Calculations on H2 Li2 O5 S1 (P2₁) with PBE0@PBE yield a calculated Eg of 8.46 eV.
Calculations on Al3 As1 Ga1 P1 Sb2 (Pm) with PBEsol yield a calculated Eg of 0.73 eV.
Calculations on Ga1 N1 with HSE06@PBE yield a calculated Eg of 3.21 eV. As measured, it has a band gap of 3.5 eV (wurtzite, 300 K).
Calculations on a (110)-oriented slab of V (around 11 Å in thickness) with PBEsol yield a calculated Eg of 0.00 eV.
With PBE0@PBE, we obtain for the (0001) surface of InGaO3 (R-3) (9.5 Å film) a calculated Eg of 3.92 eV. Experimentally, bulk InGaO3 (β-Ga2O3 type, C2/m) has a band gap of 3.3 eV (approximate).
Calculations on a sheet of NaNbCl6 (P21/c) (2 layers) with PBE+D3(BJ) yield a calculated Eg of 2.29 eV.
Calculations on alpha-HgI₂ with HSE06 yield a calculated Eg of 1.97 eV. As measured, it has a band gap of 2.13 eV (tetragonal, 300 K, direct).
With HSEsol, we obtain for HgSO4 (Pmn21) a calculated Eg of 3.14 eV. Measurements on it find a band gap of 4.13 eV (298 K, UV-Vis-NIR transmittance).
Calculations on Si1 Sn1 (Cm) with PBE yield a calculated Eg of 0.00 eV.
Calculations on the (101̄0) face of Ir1 Pt1 (R3̄m) (film 5.5 angstroms in thickness) with LDA yield a calculated Eg of 0.00 eV.
Calculations on Al4 Ga4 N5 P3 (I4̄2m) with PW91 yield a calculated Eg of 0.00 eV.
Calculations on the (100) face of monoclinic WP₂ (film 7.4 angstroms in thickness) with r²SCAN yield a calculated Eg of 0.00 eV. Experiment gives bulk WP2 (Cmc21) a band gap of 0 eV (a metal, no gap).
With PBE+SOC, we obtain for matlockite-type BaFCl (P4/nmm) a calculated Eg of 5.89 eV.
Calculations on YSiGeTaO8 (I-4m2) with HSE06@PBE yield a calculated Eg of 5.35 eV.
Calculations on the (100) face of Fe1 Ge1 Ni1 Si1 (P2₁) (film 9.1 angstroms in thickness) with PBE+rVV10L (remark: doubtful) yield a calculated Eg of 0.00 eV.
With LDA, we obtain for Fe1 Se1 (P4/nmm) (remark: doubtful) a calculated Eg of 0.00 eV.